Computed values

rev-vdW-DF2 predicts that 2H-MoTe2 (+2% biaxial strain in (0001), no Poisson relaxation) has a nearest-neighbor distance averaged over all atoms of 2.746 angstrom, a shortest Te–neighbor distance in the first coordination shell of 2.746 angstrom and a longest Te bond length in the first coordination shell of 2.746 angstrom. BLYP+D3 predicts that ordered Cd0.5Zn0.5Se0.5Te0.5 (Pmm2) ((100) in-plane biaxial strain of -2.4%) has a strain energy per atom of 8.430 meV per atom and an average in-plane stress (tensile positive) of -1.890 GPa. When unstrained Sr2NCl (R-3m) is measured, the volume is 22.81 Å³/atom (diffraction). CHGNet 0.3.0+D3(BJ) (machine-learned potential) predicts that Sr2NCl (R-3m) ((0001) in-plane biaxial strain of +2%) has a volume of 23.1 A^3/atom. GGA-PBE predicts that AlB2N2P (Imm2) (remark: doubtful: it includes the strain energy of another functional's geometry) has an enthalpy of formation of -0.80 eV per atom.